With GGA-PBEsol, we obtain for Ca3Zn4 [Immm] a density of states within about 0.2 eV of the Fermi energy of 0.746 states/eV per atom. With r²SCAN+rVV10, we obtain for a (10-10)-oriented Al3Co2Hf3Rh surface [P-62m] (11.9 Å film) a γ_surf of 2.61 J/m^2. With r²SCAN, we obtain for Ca2PbSrTe4 [P2/m] an a of 7.963 Å, a lattice parameter b of 4.598 Å and a c-axis lattice parameter of 7.995 Å. With HSE, we obtain for a (110)-oriented Ag5Sc4Zr surface [P4/mmm] (9.5 Å film) a calculated electronic band gap of 0.00 eV. With SevenNet-0 (machine-learned potential), we obtain for a Ti_Nb center in NbRh [P4/mmm] (1 in 16) a substitution energy E_sub of -0.70 eV. With r²SCAN0, we obtain for AlGaHfMgO6 [R3] a calculated electronic band gap of 7.72 eV. With HSE06+D3, we obtain for a two-dimensional crystal of S7SeSn3Ti [Pm] (2 layers) (remark: doubtful) an ionization potential of 6.62 eV. With GGA-PBEsol, we obtain for a (100)-oriented BaCuSi surface [P4/nmm] (4.2 Å film) a γ_surf of 0.82 J/m^2. Calculations on a F_O center (3-fold site) in Mg2O5W [Cmcm] (1 in 30) with r²SCAN+D3(BJ)-ATM yield a total magnetic moment per cell of 1 Bohr magnetons and a maximum atom-resolved spin moment of 0.398 Bohr magnetons. With r²SCAN, we obtain for L10 FePt [P4/mmm] a density of states within about 0.4 eV of the Fermi energy of 0.615 states/eV per atom, a DOS spin polarization near E_F of -55.83 % and a maximum atom-resolved spin moment of 3.294 Bohr magnetons. Measurements on FePt (P4/mmm) find an ordered moment of 2.8 μB (for Fe, by neutron diffraction, on a bulk sample). Calculations on Ir3Rh [C2/m] with OFR2 yield a density of states within about 0.4 eV of the Fermi energy of 1.054 states/eV per atom. With r²SCAN+D3(BJ), we obtain for Zr2Sn3Se10 [C2/m] a calculated electronic band gap of 0.73 eV.